When Ac3As5Hf (space group P63/m, hexagonal) is calculated with r2SCAN, the mass per unit volume is 8.59 g/cm3, the formation energy with respect to competing phases is 14 meV per atom, the cohesive energy per atom is 4.93 eV per atom and the electronic density of states at the Fermi level N(E_F) is 0.19 per eV per atom.
We ran rev-vdW-DF2 on Mg(OH)2·H2O (space group P1, triclinic) and found that its net magnetic moment μ is 0.00 μB per atom.
When lithium magnesium orthosilicate (space group Pc, monoclinic) is calculated with r2SCAN, the net magnetic moment μ is 0.00 μB per atom.
We ran r2SCAN+U on Cd3Ga12O24V2 (space group P1, triclinic) (remark: the magnetic order is undecided) and found that its largest atomic magnetic moment is 1.51 Bohr magnetons, its saturation magnetisation μ_0M_s is 0.00 T and its energy change from FM to the most stable non-FM ordering is 0.0 meV per magnetic atom.
We ran r2SCAN+U on FFeO3V (space group Cc, monoclinic) and found that its energy change from FM to the most stable non-FM ordering is -103 meV per magnetic atom.
We ran r2SCAN on CaMnSi (space group P4/nmm) and found that its formation energy per atom is -0.52 eV per atom.
We ran G0W0 with the Wannier-Mott model (from r2SCAN) on BSe3Tl3 (space group P21/m, monoclinic) (remark: estimated for the indirect exciton, with the direct one at 2.13 eV, and with the binding by the Wannier-Mott model) and found that its computed optical bandgap at the G0W0/BSE level is 1.89 eV.
When YPb (space group Cmcm) is calculated with r2SCAN, the formation energy per atom is -0.68 eV per atom.
We ran HSE06 on Pt3S4Tl2 (space group R-3m, rhombohedral) and found that its computed minimum vertical gap between the valence and conduction bands is 1.85 eV.
When sodium manganate(VII) (space group I41/a, tetragonal) is calculated with PBE, the V/N is 14.0 Å³/atom.
We ran TASK on Ba2O6SrTe (space group R-3, rhombohedral) and found that its computed band gap is 5.09 eV.
When Cu2RaS2 (space group I4/mmm, tetragonal) is calculated with r2SCAN, the mass per unit volume is 6.95 g/cm3, the formation energy with respect to competing phases is 36 meV per atom and the cohesive energy per atom is 4.08 eV per atom.
We ran r2SCAN+D4 on chalcostibite-type copper antimony diselenide and found that its formation energy per atom is -0.24 eV per atom. Measurements on it find a formation enthalpy of -98.4 kJ/mol, or -0.255 eV per atom (at 298 K, by electromotive force measurements).
When BrNNb (space group Pmmn, orthorhombic) is calculated with r2SCAN+D3, the V/N is 19.3 Å³/atom.
When As2BaLi4 (space group R-3m, rhombohedral) is calculated with r2SCAN, the mass per unit volume is 3.61 g/cm3, the formation energy with respect to competing phases is -13 meV per atom and the cohesive energy per atom is 3.00 eV per atom.
When C4H4I2 (space group P-1) is calculated with r2SCAN+D4, the mass per unit volume is 3.03 g/cm3 and the formation energy with respect to competing phases is 296 meV per atom.
We ran r2SCAN+U on iron(III) antimonate (space group I41md, tetragonal) and found that its maximum altermagnetic spin splitting is 0.59 eV and its average AM spin splitting is 0.123 eV.
When BiSbSr (space group P21/m, monoclinic) is calculated with r2SCAN, the formation energy per atom is -0.76 eV per atom.
When Cu2F15Pb2 (space group P-1, triclinic) is calculated with PBE, the largest atomic magnetic moment is 0.75 Bohr magnetons, the saturation magnetisation μ_0M_s is 0.00 T and the energy change from FM to the most stable non-FM ordering is -1 meV per magnetic atom.
We ran HSE06 on ordered K0.5Na0.5AlTe2 (space group I-4, tetragonal) and found that its computed band gap is 2.86 eV.
We ran r2SCAN on MnRhCuSb (space group F-43m) and found that its V/N is 15.3 Å³/atom.
When GaInMgO4 (space group R3m, rhombohedral) is calculated with r2SCAN, the formation energy per atom is -2.25 eV per atom.
We ran r2SCAN on Ni2Sc2Si (space group Fdd2, orthorhombic) and found that its mass per unit volume is 5.08 g/cm3, its formation energy with respect to competing phases is 34 meV per atom, its cohesive energy per atom is 5.11 eV per atom and its electronic density of states at the Fermi level N(E_F) is 0.51 per eV per atom.
We ran r2SCAN on Cl6Co2Rh (space group Pnnm, orthorhombic) and found that its computed band gap is 0.51 eV.
When ScPtSi (space group Pnma) is calculated with r2SCAN, the mass per unit volume is 8.96 g/cm3, the formation energy with respect to competing phases is -56 meV per atom, the cohesive energy per atom is 6.06 eV per atom and the electronic density of states at the Fermi level N(E_F) is 0.36 per eV per atom.
When Li6NI2Br (space group Fm-3m) is calculated with r2SCAN, the net magnetic moment μ is 0.00 μB per atom.
When Be2H5K (space group C2, monoclinic) is calculated with HSE06, the computed minimum vertical gap between the valence and conduction bands is 6.68 eV, the mass per unit volume is 1.15 g/cm3 and the formation energy with respect to competing phases is -5 meV per atom.
We ran r2SCAN+rVV10 on K2MgO6Se2 (space group R-3m, rhombohedral) and found that its mass per unit volume is 3.69 g/cm3, its formation energy with respect to competing phases is -16 meV per atom and its cohesive energy per atom is 4.15 eV per atom.
We ran r2SCAN on NbSiTc2 (space group Fm-3m, cubic) and found that its computed band gap is 0.00 eV.
When Ga7Hf2 (space group P4/mmm, tetragonal) is calculated with PBE, the mass per unit volume is 8.80 g/cm3, the formation energy with respect to competing phases is 28 meV per atom, the cohesive energy per atom is 3.77 eV per atom and the electronic density of states at the Fermi level N(E_F) is 0.36 per eV per atom.
When Cr3Li5O8 (space group P1, triclinic) (transition: Curie) is calculated with r2SCAN+U fit to orders, mean field, the mean-field Curie temperature from energy mapping is 193 K.
We ran r2SCAN+U on CrO3V (space group R32, rhombohedral) and found that its largest atomic magnetic moment is 2.38 Bohr magnetons, its saturation magnetisation μ_0M_s is 0.00 T and its energy change from FM to the most stable non-FM ordering is -35 meV per magnetic atom.